Computed values

PBEsol predicts that VRuPt2 (P4/mmm, #123) has an average DOS within approximately ±0.2 eV of the Fermi level of 0.937 states/eV per atom, a mean magnitude of the group velocity on the Fermi surface of 3.388 10⁵ m/s, a spin polarization around the Fermi energy of 30.09 %, a shear modulus (VRH average) of 170.6 GPa, a Hill-averaged Young's modulus of 429.5 GPa and a c11 of 465.4 GPa.

SG4 gives Rb2KTeH (P4/mmm, #123) (+2% uniaxial strain parallel to [100]) a ΔE vs. the undeformed cell of 1.181 meV atom⁻¹ and a uniaxial stress (tension positive) of 0.596 GPa.

r2SCAN predicts that Y2CuAgC (P4/mmm, #123) has a lowest zone-center optical phonon frequency (negative if imaginary) of 61.73 cm^-1.

HISS gives MgPb3Sn2Te6 (C2/m, #12) (at 2 GPa) a calculated minimum vertical band gap of 0.921 eV.

HSE06 predicts that NbWIrCu (Pmm2, #25) (remark: doubtful: it includes the strain energy of another functional's geometry) has a heat of formation of -0.10 eV atom⁻¹.

In experiments on CuCNS (rhombohedral beta-CuCNS, R3m), the smallest direct gap is 3.84 eV (film, UV-vis absorption). PBEsol0 gives 3R beta-CuCNS (+1% uniaxial strain parallel to [11-20]) a calculated minimum vertical band gap of 4.342 eV.

HSE06 gives Y2CoPtB (P4/mmm, #123) ((110) in-plane biaxial strain of -1.5%) a calculated VBM–CBM gap of 0.00 eV.

HSE06 predicts that SrC2 (strontium acetylide) (C2/m, #12) has a calculated minimum vertical band gap of 3.941 eV.

r2SCAN gives HfTiSnO6 (P312, #149) (remark: without LO-TO splitting) a highest optical phonon frequency at Γ of 729 cm^-1.

WC predicts that SrTiBr6 (R-3m, #166) has a heat of formation of -1.64 eV atom⁻¹.

r2SCAN predicts that Hf2PbSiO8 (Cmm2, #35) has an electron effective mass of 0.41 m0.

vdW-DF-C09 gives Sc2RuNi (Fm-3m, #225) an average DOS within approximately ±0.2 eV of the Fermi level of 0.427 states/eV per atom, a mean magnitude of the group velocity on the Fermi surface of 4.383 10⁵ m/s, a shear modulus (VRH average) of 65.01 GPa, a Hill-averaged Young's modulus of 169.9 GPa, a c11 of 228.2 GPa and a c12 of 105.2 GPa.

PET-OMAD-S (machine-learned potential) predicts that Ag3SbS2Se2 (C2) has a shear modulus (VRH average) of 12.19 GPa, a Hill-averaged Young's modulus of 33.84 GPa, a Poisson's ratio from the Hill-averaged bulk and shear moduli of 0.388, a longitudinal acoustic velocity (polycrystalline average) of 3.463 km/s, a vt (polycrystal) of 1.480 km/s and a Debye temperature from elastic constants of 170.5 K.

LDA predicts that K6O2S (P-31m, #162) has a heat of formation of -1.21 eV atom⁻¹.

SevenNet-0 (machine-learned potential) gives CdSnSe2 (P4/mmm, #123) a volume per atom of 25.6 Å³/atom.

r2SCAN predicts that LiAlS2 (lithium aluminum disulfide) (R-3m, #166) (remark: doubtful) has a hole effective mass (harmonic mean over directions) of 0.801 m0.

HSE06 gives VAuAl (P63/mmc, #194) (remark: not the ground state) a heat of formation of -0.53 eV atom⁻¹.

r2SCAN predicts that V2Mn3 (Fmmm, #69) has a cell length a of 4.014 Å, a cell length b of 4.015 Å, a cell length c of 14.18 Å, a crystallographic density Dx of 7.751 g/cm3, an average nearest-neighbor distance of 2.451 Å and a mean separation ⟨d⟩ between manganese and its 8 closest neighbors of 2.459 Å.

HSE06 predicts that Ag4PbSiS6 (Cm, #8) has a volume per atom of 23.7 Å³/atom.

PBEsol predicts that Ag4TiGeS6 (P1) has a heat of formation of -0.45 eV atom⁻¹.

Experiment gives TiB (Pnma) a = 6.12, b = 3.06, c = 4.56 Å (diffraction, on the paper's own axes) and a density of 4.5 g/cm³. r2SCAN predicts that TiB (Pnma) has a cell length a of 6.104 Å, a cell length b of 3.047 Å, a cell length c of 4.556 Å, a crystallographic density Dx of 4.599 g/cm3 and an average nearest-neighbor distance of 2.080 Å.

PBEsol predicts that Ti4Fe (I4/m, #87) (remark: without LO-TO splitting) has a highest optical phonon frequency at Γ of 283 cm^-1.

r2SCAN gives Ta2NbRu6Pt3 (C2/m, #12) (at 4 GPa) a maximum distance from Nb to its first-shell neighbors of 2.763 Å and a relative volume variation of -1.289 %.

r²SCAN+D3(BJ) gives HgO (P3221) (+3% biaxial strain in the (11-20) plane) a ΔE vs. the undeformed cell of 6.064 meV atom⁻¹ and an avg. in-plane stress (+ = tension) of 1.942 GPa.

PBEsol predicts that Na2ThSnS4 (P2/m) has a heat of formation of -1.35 eV atom⁻¹.

r²SCAN-L gives GePtO4 (I41md, #109) a volume per atom of 10.3 Å³/atom.

MACE-MPA-0 (machine-learned potential) predicts that Ti3AuAl2 (P4/mmm) has a shear modulus (VRH average) of 62.68 GPa, a Hill-averaged Young's modulus of 162.6 GPa, a c11 of 203.1 GPa, a c12 of 74.80 GPa, a c13 of 114.0 GPa and a c33 of 192.6 GPa.

In experiments on CsO3I (R3m), the band gap is 4.2 eV (powder). r2SCAN gives CsO3I (R3m, #160) (remark: doubtful: two programs disagree under PBEsol) a calculated VBM–CBM gap of 3.46 eV.

PET-OMat-S (machine-learned potential) predicts that Hf2SnSiO8 (Cmm2, #35) has a volume per atom of 11.4 Å³/atom.

PET-OMat-S (machine-learned potential) predicts that HfZrSi (P63/mmc, #194) has a heat of formation of -0.53 eV atom⁻¹.

r2SCAN gives Li2TaNbO6 (Amm2, #38) ((001) in-plane biaxial strain of +1%) a maximum distance from Ta to its first-shell neighbors of 1.979 Å and a relative change in the (001) interplanar spacing of -1.263 %.

r²SCAN+rVV10 predicts that W3Te2S4 (P1, #1) has an electron effective mass of 0.69 m0.